First-principles data

Compound & Symmetry & System & Method & Remark & Result & measured \\
\hline
TiMo2Si2C5 & R3m & +1.5% uniaxial strain along [1-100] & PBE & - & strain averaged over the two transverse directions -0.413 % & - \\
LaYAl₂O₆ & #44 & under biaxial strain of +1.5% in the (001) plane & PBE & - & E(ε) − E(0) 5.042 meV/atom; mean in-plane normal stress in the tension-positive convention 5.136 GPa & - \\
ordered In₀.₅Al₀.₂₅Ga₀.₂₅P₀.₇₅As₀.₂₅ & #8 & - & PBEsol & - & lowest zone-centre optic mode frequency (negative when imaginary) 48.30 cm^-1 & - \\
ordered Mg₀.₆Cd₀.₄O & #139 & - & PBEsol & - & density 5.633 g/cc; average distance from each atom to its closest neighbor 2.159 Å; cell parameter a 3.165 Å; unit-cell parameter c 22.23 Å; mean distance between the cadmium site and the 6 closest atoms 2.254 Å & - \\
Co₂PdPtCu₄ & #99 & under biaxial strain of -0.75% in the (001) plane & MACE-MPA-0 (machine-learned potential) & - & volume per atom 13 Å³ per atom & - \\
Ti₃Mn₃InSb & #38 & under biaxial strain of +0.8% in the (001) plane & PBEsol & doubtful & volume per atom 16 Å³ per atom & - \\
rock salt silver monochloride & - & external pressure of 2 GPa & GFN1-xTB (tight binding) & - & volume per atom 21 Å³ per atom & AgCl (Fm-3m) at ambient pressure: volume 21.33 Å³/atom (diffraction) \\
CuPt-type In₀.₅Ga₀.₅As & - & - & PBE & - & cell parameter a 4.224 Å; unit-cell parameter c 20.75 Å; density 5.198 g/cc; average distance from each atom to its closest neighbor 2.539 Å & - \\
In2SbAlN4 & I-4 & - & PW91 & - & volume per atom 16 Å³ per atom & - \\
BaTi₂SnO₆ & #123 & - & PBEsol & - & formation energy -2.8 eV/atom & - \\
AgHgO & P4/mmm & at 2.5 GPa & PBEsol & - & cell parameter a 3.456 Å; unit-cell parameter c 4.243 Å; density 10.63 g/cc; average distance from each atom to its closest neighbor 2.229 Å; mean distance between the mercury site and the 4 closest atoms 2.444 Å & - \\
Y2AuAlSe5 & P3m1 & - & rev-vdW-DF2 & - & volume per atom 25 Å³ per atom & - \\
Ge11C & P3m1 & +1.6% biaxial strain in the (0001) plane, other dimensions held & SCAN & - & DOS within ~0.4 eV of EF 0.081 states/eV per atom & - \\
ordered Ge₁.₅Si₁.₅N₄ & #174 & - & HSE06@PBE & - & calculated minimum direct band gap 4.607 eV & - \\
LiAgSe & #129 & +2% biaxial (001) strain at constant perpendicular cell length & PBE & - & E(ε) − E(0) 4.452 meV/atom; mean in-plane normal stress in the tension-positive convention 1.845 GPa & - \\
ordered GaSe₀.₅S₀.₅ & #186 & - & r²SCAN+D3(BJ) & - & cell parameter a 3.666 Å; unit-cell parameter c 15.79 Å; density 4.527 g/cc; average distance from each atom to its closest neighbor 2.392 Å; distance from gallium to the closest atom in its first coordination shell 2.355 Å; distance from Ga to its farthest first-shell neighbor 2.431 Å & - \\